Computed values

Compound  Symmetry  System  Method  Volume [Å³ per atom]  experimental value
Mg2Sc6O  Fm-3m  -1.5% biaxial strain parallel to (110)  DFT-r2SCAN  20  -
CaZrSiGeO7  P1  -0.8% biaxial strain parallel to (001)  DFT-r2SCAN  13  -
Hf3NbRh12  Im-3m  pressure: 4 GPa  DFT-r2SCAN  15  -
La6Al2NO  Fm-3m  -1% biaxial strain parallel to (110)  MACE-MPA-0 (machine-learned potential)  25  -
pyrite PtN2  -  ε_[001] = +1%, uniaxial  DFT-HSE06  9  -
Cd4SSe2Te  Amm2  pressure: 4 GPa  DFT-HSE06  28  -
Ni3In  I4/mmm  -  PET-OMat-S (machine-learned potential)  13  -
ordered Ga0.875Al0.125N  Cm  pressure: 2 GPa  GFN1-xTB (tight binding)  13  -
C12H10Cl2HgN2O4  P-1  -  rVV10  11  volume 11.63 Å³/atom (298 K, diffraction)
BiAlO3  Pcca  -  DFT-HSE06  13  -
BaMg2LaCu  P4/mmm  -  BEEF-vdW  32  -
Cd4Mg3S2Se5  R3m  -  PET-OMat-S (machine-learned potential)  22  -